DFT results

Crystal; Symmetry; System; Method; Cell volume per atom [Å³/atom]; measured
As1 O5 Ta1; Ama2, orthorhombic; -; r2SCAN; 15.2; -
PbFCl-type NdOCl; -; -; HSE06; 18.6; volume 18.25 Å³/atom (diffraction)
ZnInSbTe; Pmn21; -; r2SCAN+rVV10; 31.4; -
O4 Pt1 Ru1; Cmmm, orthorhombic; -; r2SCAN; 10.7; -
Ba2NiPtO6; P21/m; -; r2SCAN; 14.4; -
Ni1 Pt1 Ti2; P21/m, monoclinic; no spin; r2SCAN; 14.4; -
As1 S3; P1, triclinic; -; r2SCAN+rVV10; 26.0; -
Al2 Ga1 Se3; C2/m, monoclinic; -; r2SCAN+D4; 25.3; -
Co1 Ga1 Nb4; P4/nbm, tetragonal; -; r2SCAN; 16.4; -
C2 Hf1 Sn2 Ti2; R-3m, rhombohedral; -; r2SCAN; 15.6; -
TiSn3; P42/mnm; -; r2SCAN; 25.1; -
B3 O6 Ti1; Pnma, orthorhombic; -; r2SCAN; 11.8; -
Cs1 Cu1 La2 Se4; Cmcm, orthorhombic; -; HSE06; 30.6; volume 29.83 Å³/atom (diffraction)
K2 S3 Sb1 Se2 V1; Pm, monoclinic; -; r2SCAN+rVV10; 28.8; -
Ga4Sb3Se4; P312; -; r2SCAN+D4; 29.6; -
Al1 Mn2 N3; P-3m1, trigonal; -; r2SCAN+rVV10; 8.9; -
La1 O1 Sr1; C2/m, monoclinic; -; r2SCAN+rVV10; 37.3; -
ordered TlGa0.5Al0.5Te2; I-42m, tetragonal; -; r2SCAN+rVV10; 30.9; -
B1 Fe4 Nd1; P6/mmm, hexagonal; -; r2SCAN; 13.7; -
Br3 N1 Tb2; C2/m, monoclinic; -; r2SCAN+rVV10; 25.4; -
Co2 Hf1 Zn1; Fm-3m, cubic; -; r2SCAN; 13.6; -
Ca8 Co5 Li3 O32 Si8; P-1, triclinic; -; r2SCAN; 11.9; -
Ag1 Na1 Sr1; Cmcm, orthorhombic; -; r2SCAN; 34.4; -
Hf1 Mn1 O8 V1; P-1, triclinic; -; r2SCAN+rVV10; 15.9; -
Fe1 Ir2 Mg1; Fm-3m, cubic; -; r2SCAN; 13.9; -
Ga3 Li2 Pt2 Si1; P-4m2, tetragonal; -; r2SCAN; 13.9; -
AgInO2; R-3m; no spin; r2SCAN; 13.3; AgInO2 (R-3m): volume 14.63 Å³/atom (diffraction)
Pt2Ti4N3; P-3m1; -; PBEsol; 11.3; -
Hf9 N24 Ta7; P-1, triclinic; -; r2SCAN; 12.2; -
Sc4Hf8Ta4C15; P2/c; -; r2SCAN; 12.5; -
B3 In1 Sc1 Zr1; P-3m1, trigonal; -; r2SCAN; 13.4; -
C6 Rb1; P6/mmm, hexagonal; -; r2SCAN; 13.0; -